{"compound": "Ti", "space_group": "P6/mmm", "method": "PET-MAD-S 1.6 (machine-learned potential)", "Hill shear modulus [GPa]": 55.94, "Young's modulus E in the Hill approximation [GPa]": 142.2, "elastic modulus C11 [GPa]": 178.3, "elastic modulus C12 [GPa]": 78.46, "elastic modulus C13 [GPa]": 48.10, "elastic modulus C33 [GPa]": 225.7, "experiment": "shear modulus 60 GPa (polycrystal, resonant ultrasound), Young's modulus 152 GPa (polycrystal, resonant ultrasound), C11 178.9 GPa (300 K, measured polycrystal stiffness), C12 90.2 GPa (300 K, measured polycrystal stiffness), C13 60.8 GPa (300 K, measured polycrystal stiffness), C33 228.4 GPa (300 K, measured polycrystal stiffness)"}
{"compound": "O3SnZr", "space_group": "Pm-3m", "method": "MACE-MPA-0 (machine-learned potential)", "Hill shear modulus [GPa]": 58.07, "Young's modulus E in the Hill approximation [GPa]": 155.3, "elastic modulus C11 [GPa]": 285.1, "elastic modulus C12 [GPa]": 95.65, "elastic modulus C44 [GPa]": 41.37, "VRH Poisson's ratio": 0.337}